DFT results

Q: What does SOGGA give for Pb5Se4Te [I4/m]?
A: The volume per atom is 29.0 A^3/atom.

Measurements on unstrained W (Im-3m) find a volume of 15.85 Å³/atom (diffraction).
Q: What does r²SCAN give for cubic tungsten [Fd3̄m, No. 227] ((001) biaxial strain, ε = +0.75%)?
A: The volume per atom is 16.7 A^3/atom.

Task: estimate the r²SCAN result for CaScAl6 [P4/mmm] (-1.5% biaxial strain in the (001) plane).
Answer: out-of-plane strain ε⊥ for the (001) orientation 0.589 %

Q: What does DD-RSH-CAM give for monoclinic Sc₂TaNbO₈ [P2, No. 3]?
A: The calculated lowest direct bandgap is 6.317 eV and the median energy of optical transitions is 10.44 eV.

Q: What does TPSS give for tetragonal MoRh₆Sn [P4/mmm, No. 123] ((001) biaxial strain, ε = +2%)?
A: The DOS near EF (about ±0.2 eV) is 0.654 states/eV per atom.

Q: What does rev-vdW-DF2 give for trigonal InSiS₃ [P3̄1m, No. 162] (+3% [11̄00] uniaxial strain)?
A: The volume per atom is 22.3 A^3/atom.

Task: estimate the HSE06 result for orthorhombic RbIn₃I₄ [Cmmm, No. 65].
Answer: Debye temperature ΘD from the average sound velocity 105.2 K

Q: What does PBEsol give for monoclinic Y₄Co₂Sn₅ [C2/m, No. 12]?
A: The DOS near EF (about ±0.4 eV) is 0.662 states/eV per atom, the modulus of rigidity (Hill average) is 42.80 GPa, the polycrystalline Young's modulus (Hill) is 109.9 GPa, the Poisson's ratio from the Hill-averaged bulk and shear moduli is 0.284, the polycrystalline P-wave velocity is 4.451 km/s and the polycrystalline transverse sound velocity is 2.444 km/s.

Q: What does LAK give for tetragonal Ag₄Zn₅Al [P4/mmm, No. 123] (remark: doubtful: it includes the strain energy of another functional's geometry)?
A: The formation energy per atom is 0.07 eV per atom.

Task: estimate the r²SCAN result for tetragonal Ga₃PBi₂ [P4/mmm, No. 123] (fixed In₃PBi₂ cell).
Answer: calculated bandgap 0.00 eV

Task: estimate the HSE06 result for tetragonal Cs₂SnCl₅Br [I4mm, No. 107] (fixed Cs₂GeCl₅Br cell).
Answer: electron effective mass 0.55 mₑ

Q: What does vdW-DF-cx give for hexagonal Ti₄AuC₂As [P6̄m2, No. 187]?
A: The DOS near EF (about ±0.2 eV) is 0.730 states/eV per atom.

Q: What does r²SCAN give for orthorhombic Cd₃SnS₂Se₂ [Pmm2, No. 25]?
A: The formation energy per atom is -0.60 eV per atom.

Task: estimate the r2SCAN+D3(BJ) result for trigonal TaSn₂Pt₂Se₁₀ [P3̄m1, No. 164] (+1.6% [11̄00] uniaxial strain).
Answer: volume per atom 23.6 A^3/atom

Task: estimate the HSE06+D3(BJ) result for orthorhombic GaAlSe₃ [Cmc2₁, No. 36] ((010) biaxial strain, ε = -1.2%).
Answer: calculated lowest direct bandgap 2.891 eV

Task: estimate the r2SCAN0 result for monoclinic CaPbCu₄O₆ [P2₁/m, No. 11] (remark: doubtful: the k-points may have missed a band edge, or a crossing of bands).
Answer: calculated bandgap 0.78 eV